First-principles data

[r2SCAN meta-GGA] orthorhombic RuB₂, +1% equibiaxial strain in (010), other strain components zero: bulk resistivity at room temperature = 31.1 μΩ·cm [experiment: unstrained RuB2 (orthorhombic layered, puckered boron honeycomb, Pmmn): resistivity = 22.5 μΩ cm (315 K, electrical transport)]
[r2SCAN meta-GGA] BaZn2InSn in I-4m2: bulk resistivity at room temperature = 22.0 μΩ·cm
[r2SCAN meta-GGA] Pd₂Si in Immm: bulk resistivity at room temperature = 7.9 μΩ·cm [experiment: Pd2Si (P-62m): resistivity = 30 μΩ cm (single crystal, high-purity bulk)]
[r2SCAN meta-GGA] Sr2Au3Sn in R-3m: bulk resistivity at room temperature = 23.1 μΩ·cm
[r2SCAN meta-GGA] BaLaCu₂As₂ in P-3m1: bulk resistivity at room temperature = 98.9 μΩ·cm
[r2SCAN meta-GGA] CdCu₆Si in P-6m2: bulk resistivity at room temperature = 9.4 μΩ·cm
[r2SCAN meta-GGA] ZrIr₂In in I4/mmm: bulk resistivity at room temperature = 8.9 μΩ·cm
[r2SCAN meta-GGA] Ca₂Al₂In in Immm: bulk resistivity at room temperature = 28.1 μΩ·cm
[DFT (PBEsol)] Mg3Ca in P63/mmc: bulk resistivity at room temperature = 12.7 μΩ·cm
[DFT (PBEsol)] SrAu₂Sn in R-3m: bulk resistivity at room temperature = 30.2 μΩ·cm
[DFT (PBEsol)] ordered Hf₀.₅Ti₁.₅P in I4mm: bulk resistivity at room temperature = 20.6 μΩ·cm
[r2SCAN meta-GGA] CaAu₃Si in I4mm: bulk resistivity at room temperature = 33.9 μΩ·cm
[r2SCAN meta-GGA] ordered Hf₀.₂₅Ti₀.₇₅N in Pm-3m: bulk resistivity at room temperature = 21.8 μΩ·cm
[DFT (PBEsol)] AlB2-type HfB₂: bulk resistivity at room temperature = 4.7 μΩ·cm [experiment: resistivity = 10 μΩ cm]
[r2SCAN meta-GGA] Y4Ru3In in P4/mmm: bulk resistivity at room temperature = 14.9 μΩ·cm
[r2SCAN meta-GGA] La₃CdAl₃Ge₂ in P-62m (remark: doubtful): bulk resistivity at room temperature = 146.5 μΩ·cm
[r2SCAN meta-GGA] WRh in P4/mmm: bulk resistivity at room temperature = 7.2 μΩ·cm
[DFT (PBEsol)] V₅In in Cmmm, using the V₅Al cell parameters: bulk resistivity at room temperature = 39.6 μΩ·cm
[DFT (PBEsol)] TaAl4 in R-3m: bulk resistivity at room temperature = 14.7 μΩ·cm
[DFT (PBEsol)] TaTi4C5 in I4/m: bulk resistivity at room temperature = 13.8 μΩ·cm
[r2SCAN meta-GGA] TiGe in Cmcm: bulk resistivity at room temperature = 40.3 μΩ·cm [experiment: TiGe (Pnma): resistivity = 152.2 μΩ cm (298 K)]
[DFT (PBEsol)] Nb2C in P-3m1: bulk resistivity at room temperature = 35.3 μΩ·cm [experiment: Nb2C (hcp, P63/mmc): resistivity = 65 μΩ cm (298 K)]
[DFT (PBEsol)] Ti4N3 in I4/mmm: bulk resistivity at room temperature = 31.1 μΩ·cm
[DFT (PBEsol)] BaAl2Si2 in P-3m1 (remark: doubtful): bulk resistivity at room temperature = 61.0 μΩ·cm